DFT results

formula; symmetry; functional; computed smallest direct gap [eV]; experiment
HfSiN2O; Cm; HSE06; 4.443; -
α-calcium fluoride; -; GW (G₀W₀@LDA); 11.33; smallest direct gap = 12.1 eV (far-UV reflectance)